{"formula": "Cs2NaFe(CN)6", "sg": "P21/c", "xc": "r2SCAN", "volume per atom [Å³ per atom]": 19.7, "measured": "volume = 19.83 Å³/atom (diffraction)"}
{"formula": "Y3FeO6", "sg": "Cmc21", "xc": "r2SCAN+U", "slope of Eg versus pressure [meV/GPa]": -7.2, "computed ∂Eg/∂(ln V) [eV]": 1.07, "computed rate of change of the minimum vertical gap with the natural logarithm of volume [eV]": 0.71, "normalized volume derivative of the magnetic moment, (V/M)(dM/dV)": 0.01, "bulk modulus [GPa]": 147}
{"formula": "Sc3AlN2", "sg": "P63/mmc", "xc": "r2SCAN", "ε2^inter(3 eV)": 8.5, "ε2^inter(5 eV)": 7.7}
{"formula": "C₅H₁₂Br₃Cu₂N", "sg": "#2", "xc": "r2SCAN+rVV10", "NN N–H separation [Å]": 1.03, "NN H–C separation [Å]": 1.09, "NN Cu–Br separation [Å]": 2.42, "NN H–Br separation [Å]": 2.44}